Calculated properties

Ag2O (Pnma) was studied in MACE-MPA-0 (machine-learned potential), where its volume equals 15 Å³ per atom. Experimentally, Ag2O (Pn-3m) has a volume of 17.98 Å³/atom (diffraction).
pyrite-type PtP2 was studied in optB88-vdW, where its bulk modulus equals 168 GPa.
InAl5SbAs5 (P3m1) was studied in HSE, where its calculated band gap equals 1.3 eV.
C2H4O2SSe (Pc) (at p = 1.5 GPa) was studied in r2SCAN+D3(BJ) (remark: without LO-TO splitting), where its top optical phonon equals 3214 cm⁻¹.
Sr5CaCd4 (P4/mmm) ((001) biaxial strain, ε = -1%) was studied in GGA-PBEsol, where its volume equals 34 Å³ per atom.
Within r²SCAN, IrGe (Pnma) is found to have a volume of 16 Å³ per atom. In experiments on IrGe (Pnma), the volume is 15.37 Å³/atom (diffraction).
Within r2SCAN+D3(BJ), Se3S (C2) (C2 chemical order, 0% hetero-pairs) is found to have a volume of 28 Å³ per atom.
Ca2RuCuO6 (R3) was studied in HSE (remark: doubtful), where its largest spin moment on one atom equals 1.419 μB.
Ca2CoPt3 (C2/m) was studied in PBEsol+SOC, where its calculated band gap equals 0.0 eV.
AgBi (P63/mmc) was studied in GGA-PBEsol, where its volume equals 25 Å³ per atom.
Within GGA-PBEsol, FeTlO3 (R-3) (+0.75% shear strain between [1-100] and [11-20]) is found to have a largest spin moment on one atom of 1.917 μB, an energy relative to the unstrained cell of 0.114 meV/atom and a shear stress of 0.372 GPa.
HfTa2C (Cmmm) was studied in r²SCAN, where its volume equals 16 Å³ per atom.